| compound | symmetry | system | measured | theory | remark | result |
|---|---|---|---|---|---|---|
| ordered Mg0.5Zn0.5 | No. 51 | - | - | LAK | doubtful: it includes the strain energy of another functional's geometry | mixing enthalpy (reference states: Zn and Mg, both in space group P63/mmc) -72.56 meV per atom |
| ordered Sc0.5In0.5N | No. 156 | - | - | MS2 | doubtful | reciprocal of the direction-averaged inverse hole effective mass 0.527 m₀ |
| ZnCa2N2 | No. 139 | (001)-plane biaxial strain: +1.6%, cell clamped out of plane | unstrained ZnCa2N2 (crystalline ZnCa2N2, I4/mmm): smallest direct gap 1.9 eV (powder) | HSE06@PBE | - | computed minimum vertical band gap 2.035 eV |
| YSc3N | No. 221 | - | - | PET-MAD-S 1.6 (machine-learned potential) | without LO-TO splitting | maximum zone-center phonon frequency (no LO-TO splitting) 326 cm^-1 |
| AlB2-type ScB2 | - | P = 6 GPa | - | DFT (r2SCAN) | without LO-TO splitting | maximum zone-center phonon frequency (no LO-TO splitting) 788 cm^-1 |
| ordered HgTe0.75S0.25 | No. 215 | - | - | hybrid DFT (HSE06) | doubtful: it includes the strain energy of another functional's geometry | ΔE_mix vs. F-43m HgTe and F-43m HgS 24.14 meV per atom |
| ZrSiC2 | No. 160 | uniaxial strain ∥ [0001]: +1.5% | - | DFT (PBEsol) | - | average lateral strain -0.365 % |
| rock-salt ScN | Fm-3m | +2.25% biaxial strain in the (001) plane, other dimensions held | - | DFT (PBEsol) | - | average distance from each atom to its closest neighbor 2.233 Å; minimum distance from N to its nearest neighbors 2.233 Å; first-shell N bond distance (max.) 2.283 Å |
| antifluorite K2Se | Fm-3m | on the lattice of K2S | - | HSE06@PBE | - | computed band-gap energy 3.22 eV |
| Ga3PN2 | No. 119 | - | - | DFT (r2SCAN) | - | computed minimum vertical band gap 0.347 eV |
| InAl2As3 | I-4m2 | - | - | DFT (PBEsol) | - | theoretical density 4.436 g cm⁻³; average distance from each atom to its closest neighbor 2.493 Å; a-axis length 4.118 Å; c-axis length 17.37 Å; mean bond length between the As site and its 4 nearest neighbours 2.519 Å |
| cubic TiC | - | -0.8% biaxial strain parallel to (001) | unstrained TiC (face centered cubic, Fm-3m): density 4.92 g/cm³ | DFT (PBEsol) | - | theoretical density 5.088 g cm⁻³; average distance from each atom to its closest neighbor 2.129 Å; minimum distance from C to its nearest neighbors 2.129 Å; first-shell C bond distance (max.) 2.155 Å; lattice strain Δd/d_0 of the (001) planes 0.385 % |